Simulation summary

TiRhAg in C2/c
functional: vdW-DF-C09
calculated band gap: 0.00 eV

Cs₂La₂ZnCdTe₆ in Amm2
functional: HSE06
calculated band gap: 2.41 eV

Pb₅Sn₃ in R3m
functional: PBEsol
bulk modulus: 33 GPa

Ba₃PtO₄ in I4/mmm
functional: SOGGA11
remark: without LO-TO splitting
highest zone-center phonon frequency: 606 cm⁻¹

Na₂S₃ in Fdd2
functional: PBEsol
volume: 24.8 Å³ per atom

PbSiGe₂ in C2/m, +1% uniaxial strain along [010]
functional: r2SCAN
volume: 26.2 Å³ per atom

B2 ScZn
functional: MACE-MPA-0 (machine-learned potential)
formation energy: -0.38 eV per atom
experiment: formation enthalpy = -83 kJ/mol (298 K, high-temperature direct synthesis calorimetry)

YPdAg4 in F-43m
functional: MACE-MPA-0 (machine-learned potential)
shear modulus (Hill average): 17.16 GPa
Young's modulus (Hill average): 48.50 GPa
elastic constant C11: 130.4 GPa
elastic constant C12: 73.93 GPa
elastic constant C44: 12.15 GPa
Poisson's ratio (Hill average): 0.413

Hf₂Mo in Cmcm, on the lattice of Ta2Mo
functional: HSEsol+SOC
calculated band gap: 0.00 eV

In₅P₄As in Imm2
functional: GFN1-xTB (tight binding)
elastic Debye temperature: 246.2 K

MnPtNi2N in P4/mmm
functional: rev-vdW-DF2+SOC
calculated band gap: 0.00 eV

TiNiIn5 in P4/mmm
functional: WC
calculated band gap: 0.00 eV

Ba₂TeSe₂S in P1
functional: optB88-vdW
remark: doubtful: the gap is so narrow that the bands may be inverted
hole mass (harmonic mean over directions): 1.029 m_e

Sc4HfTiIn6 in I4/mmm, +1.5% biaxial strain in the (001) plane
functional: r2SCAN
lowest optical phonon at the zone centre (negative if imaginary): 66.52 cm⁻¹

NbAu₂ in Immm
functional: HSE06
calculated band gap: 0.00 eV

LaRhP in P6̄m2
functional: HSE03+SOC
density of states within about 0.2 eV of the Fermi level: 0.521 states/eV per atom
mean Fermi velocity: 5.238 10⁵ m/s

NaAsCO in R3̄
functional: SevenNet-0 (machine-learned potential)
shear modulus (Hill average): 7.53 GPa
Young's modulus (Hill average): 20.08 GPa
elastic constant C11: 32.51 GPa
elastic constant C12: 18.83 GPa
elastic constant C13: 12.15 GPa
elastic constant C33: 30.78 GPa

CaCu₂Se₂ in P3̄m1
functional: HSE06
density: 5.417 g/cm³
mean distance to the nearest neighbour: 2.593 Å
lattice constant a: 4.115 Å
lattice constant c: 6.797 Å
mean distance from the Ca site to its 6 nearest neighbours: 2.939 Å

Cu₂CdSiS₂Te₂ in C2
functional: r²SCAN+D3(BJ)-ATM
remark: doubtful
mean electronic relative permittivity: 8.728
long-wavelength refractive index (mean over directions): 2.954

ramsdellite TiO2 in Pnma
functional: r2SCAN
lowest optical phonon at the zone centre (negative if imaginary): 57.82 cm⁻¹

AuCd-type NbPt, +1.8% shear strain between [010] and [001]
functional: PBEsol
lowest optical phonon at the zone centre (negative if imaginary): 90.64 cm⁻¹

Ba2Cu2HfSeS4 in C2/m
functional: SOGGA
volume: 21.7 Å³ per atom

In₂Sb₂SeSTe₄ in P2/m
functional: rVV10
volume: 30.6 Å³ per atom

Ag₂GeSiS₄ in Fmm2
functional: r2SCAN
lattice constant a: 7.046 Å
lattice constant b: 8.782 Å
lattice constant c: 11.13 Å
density: 4.290 g/cm³
mean distance to the nearest neighbour: 2.276 Å

CsGaTe₂ in P4₂/m
functional: HSE06
mean electron effective mass: 0.57 electron masses

Zr₂CoAs₄ in P4̄m2
functional: HSE12s+SOC
density of states within about 0.2 eV of the Fermi level: 0.367 states/eV per atom

YPt2Ag in I4/mmm
functional: PBEsol
lowest optical phonon at the zone centre (negative if imaginary): 109.3 cm⁻¹
resistivity from phonons at 300 K (in the basal plane): 9.182 μΩ cm
resistivity from phonons at 300 K (along c): 8.963 μΩ cm
electron-phonon coupling constant λ: 0.167
electrons' mean free path at 300 K: 18.94 nm

MgPd₂Sn in Fm3̄m
functional: LDA
lowest optical phonon at the zone centre (negative if imaginary): 100.9 cm⁻¹

Al₂Se₂S in Cm
functional: HSE06+D3(BJ)
bulk modulus: 49 GPa

Si₃Al₅ in Cmmm
functional: PBEsol
remark: doubtful
density of states within about 0.2 eV of the Fermi level: 0.382 states/eV per atom

AlS in P6₃/mmc, at 3 GPa
functional: LDA
calculated band gap: 1.24 eV

ScTi5 in P-62m, on the lattice of ScHf5
functional: r2SCAN
resistivity times mean free path, ρλ (along c): 17.15 10⁻¹⁶ Ω m²